Simulation summary

| compound | symmetry | case | measured | theory | result |
|---|---|---|---|---|---|
| delafossite PdCoO$_{2}$ | - | +2% (0001) biaxial strain | unstrained PdCoO2 (3R delafossite, R-3m): a = 2.83, c = 17.745 Å (powder X-ray diffraction) | DFT-LDA | lattice parameter along the a axis 2.843 Å; lattice constant c 17.30 Å; theoretical density 8.123 g/cm^3; avg. NN distance r$_{NN}$ 1.902 Å; minimum first-shell distance around Co 1.882 Å; longest Co–X distance (X = first-shell neighbor) 1.882 Å |
| vacancy-ordered double perovskite cesium hexachloroplumbate(IV) | - | under uniaxial strain of +0.75% in the [111] direction | unstrained Cs2PbCl6 (K2PtCl6 type (J1_1), Fm-3m): a = 10.44 Å | DFT (PBE) | lattice parameter along the a axis 10.84 Å; theoretical density 3.574 g/cm^3; avg. NN distance r$_{NN}$ 2.852 Å; minimum first-shell distance around Cl 2.574 Å; longest Cl–X distance (X = first-shell neighbor) 2.574 Å; avg. transverse strain ε$_{T}$ -0.187 % |
| WC-type vanadium carbide | - | -2% (0001) biaxial strain | unstrained VC (cubic, Fm-3m): density 5.649 g/cm³ | DFT (PBEsol) | lattice parameter along the a axis 2.750 Å; lattice constant c 2.680 Å; theoretical density 5.959 g/cm^3; avg. NN distance r$_{NN}$ 2.077 Å; minimum first-shell distance around C 2.077 Å; longest C–X distance (X = first-shell neighbor) 2.077 Å |
| YAlSe$_{3}$ | R32, #155 | -1% (0001) biaxial strain | - | DFT (PBEsol) | lattice parameter along the a axis 6.724 Å; lattice constant c 18.35 Å; theoretical density 4.893 g/cm^3; avg. NN distance r$_{NN}$ 2.616 Å; minimum first-shell distance around Al 2.575 Å; longest Al–X distance (X = first-shell neighbor) 2.603 Å |
| Ga$_{2}$AlPAs$_{2}$ | C2, #5 | +2.25% (001) biaxial strain | - | DFT (PBEsol) | lattice parameter along the a axis 5.721 Å; unit-cell edge length b 17.15 Å; lattice constant c 5.473 Å; theoretical density 4.296 g/cm^3; avg. NN distance r$_{NN}$ 2.415 Å; minimum first-shell distance around As 2.462 Å |
| CoCuAl3 | P3m1 | - | - | DFT (PBEsol) | lattice parameter along the a axis 4.040 Å; lattice constant c 4.896 Å; theoretical density 4.882 g/cm^3; avg. NN distance r$_{NN}$ 2.410 Å |
| Mg$_{2}$HfSnO$_{6}$ | Fm$\bar{3}$m, #225 | at 4.5 gigapascals | - | DFT (r2SCAN) | lattice parameter along the a axis 7.957 Å; theoretical density 5.826 g/cm^3; avg. NN distance r$_{NN}$ 2.149 Å; average nearest-neighbor distance at the 12-coordinate Mg site 2.813 Å |
| ordered In$_{0.5}$Ga$_{0.5}$Sb | P3m1, #156 | under uniaxial strain of -1% in the [1$\bar{1}$00] direction | - | DFT (PBE) | lattice parameter along the a axis 4.501 Å; lattice constant c 7.490 Å; theoretical density 5.372 g/cm^3; avg. NN distance r$_{NN}$ 2.738 Å; minimum first-shell distance around In 2.814 Å; longest In–X distance (X = first-shell neighbor) 2.872 Å |
| ordered Ga$_{0.875}$Al$_{0.125}$As | Cm, #8 | +2% (100) biaxial strain | - | DFT (PBE) | lattice parameter along the a axis 14.04 Å; unit-cell edge length b 8.314 Å; lattice constant c 7.200 Å; theoretical density 4.687 g/cm^3; avg. NN distance r$_{NN}$ 2.498 Å; minimum first-shell distance around Ga 2.499 Å |
| ordered Si$_{0.5}$Ge$_{0.3}$Sn$_{0.2}$ | R3m, #160 | +1.5% (0001) biaxial strain | - | DFT (PBE) | lattice parameter along the a axis 4.152 Å; lattice constant c 49.94 Å; theoretical density 3.981 g/cm^3; avg. NN distance r$_{NN}$ 2.462 Å; minimum first-shell distance around Sn 2.573 Å; longest Sn–X distance (X = first-shell neighbor) 2.684 Å |
| ordered Ge$_{0.5}$Sn$_{0.5}$S$_{1.5}$Se$_{0.5}$ | P3m1, #156 | -4.5% (0001) biaxial strain | - | r2SCAN+D3(BJ) | lattice parameter along the a axis 3.419 Å; lattice constant c 12.27 Å; theoretical density 4.899 g/cm^3; avg. NN distance r$_{NN}$ 2.474 Å; minimum first-shell distance around Ge 2.404 Å; longest Ge–X distance (X = first-shell neighbor) 2.407 Å |
| Sb$_{2}$Te$_{3}$ (antimony telluride) | - | 2D sheet | - | DFT (PBE) | lattice parameter along the a axis 4.312 Å; avg. NN distance r$_{NN}$ 3.053 Å; distance between the outermost atomic planes 7.410 Å; minimum first-shell distance around Te 3.019 Å; longest Te–X distance (X = first-shell neighbor) 3.192 Å |
| In3GaSb4 | P-43m | - | - | DFT-LDA | lattice parameter along the a axis 6.362 Å; theoretical density 5.811 g/cm^3; avg. NN distance r$_{NN}$ 2.706 Å |
| PtSSe | - | sheet | - | DFT (PBEsol) | lattice parameter along the a axis 3.614 Å; avg. NN distance r$_{NN}$ 2.426 Å; distance between the outermost atomic planes 2.519 Å |
| Sr2HfSnO6 | P4/mmm | - | - | DFT (PBE) | lattice parameter along the a axis 4.137 Å; lattice constant c 8.214 Å; theoretical density 6.716 g/cm^3; avg. NN distance r$_{NN}$ 2.226 Å |
| PbGe$_{3}$S$_{2}$Se$_{2}$ | Imm2, #44 | - | - | DFT (PBE) | lattice parameter along the a axis 5.695 Å; unit-cell edge length b 5.735 Å; lattice constant c 11.76 Å; theoretical density 5.598 g/cm^3; avg. NN distance r$_{NN}$ 2.626 Å |